Simulation summary

Calculations on PdPtNi6 [Pmm2] (spins ferromagnetic) with r2SCAN yield an average DOS within approximately ±0.2 eV of the Fermi level of 1.353 states/eV per atom, a spin polarization P close to the Fermi level of -79.25 % and a largest on-site spin moment of 0.890 Bohr magnetons. Calculations on Ga2GeTe4 [I-4m2, tetragonal] with PBE yield a ΔEf of -0.1 eV/atom. With MACE-MPA-0 (machine-learned potential), we obtain for a 2D sheet of Se4TiW a lowest optical phonon frequency at Γ (imaginary shown as negative) of 86.74 1/cm. With PBE, we obtain for CoRh [P-6m2, hexagonal] (+2.4% biaxial strain in the (10-10) plane, other dimensions held) a net magnetization of 1.3 μB per atom. Calculations on TaMoN [P4/nmm] with LDA yield an average DOS within approximately ±0.2 eV of the Fermi level of 0.253 states/eV per atom. With PBE, we obtain for Mg4Se4SnTe [R3m, rhombohedral] a ΔEf of -1.0 eV/atom. Calculations on Li3Mn5O12Tl4 [C2/m, monoclinic] with r2SCAN yield a net magnetization of 0.2 μB per atom. Experiment gives Hg2SO4 (P2/c) a = 6.277, b = 4.429, c = 8.36 Å (single crystal, 295 K, single-crystal X-ray diffraction, on the paper's own axes). Calculations on Hg2SO4 [P2/c] with r²SCAN+D3(BJ) yield a length of lattice vector a of 6.336 Å, a unit-cell parameter b of 4.390 Å, a unit-cell parameter c of 8.366 Å, a D_calc of 7.103 g cm⁻³, a ⟨dNN⟩ of 1.688 Å and a β angle of the conventional unit cell of 92.41 °. In the lab, unstrained CeO2 (cubic fluorite, Fm-3m) shows a highest zone-centre phonon of 462 cm⁻¹ (powder, Raman spectroscopy). With PBEsol, we obtain for cubic CeO2 (+0.5% biaxial strain in the (001) plane) (remark: without LO-TO splitting) an ω_max(Γ) of 438 1/cm. With r2SCAN, we obtain for As5In6P [Cm, monoclinic] (-4.5% biaxial strain in the (100) plane, other dimensions held) a ⟨dNN⟩ of 2.539 Å, a minimum first-shell distance around As of 2.555 Å and a longest center-to-vertex distance in the As coordination polyhedron of 2.570 Å. Calculations on Al2B2N3As [R3m] (at 1 GPa) with PBE+D4 yield an average DOS within approximately ±0.2 eV of the Fermi level of 0.098 states/eV per atom. Experimentally, GeTe (rhombohedral, R3m) at ambient pressure has a highest zone-centre phonon of 123 cm⁻¹ (A1 mode, Raman). Calculations on α-GeTe [R3m] (at 6 GPa) with SevenNet-l3i5 (machine-learned potential) (remark: doubtful; without LO-TO splitting) yield an ω_max(Γ) of 33 1/cm.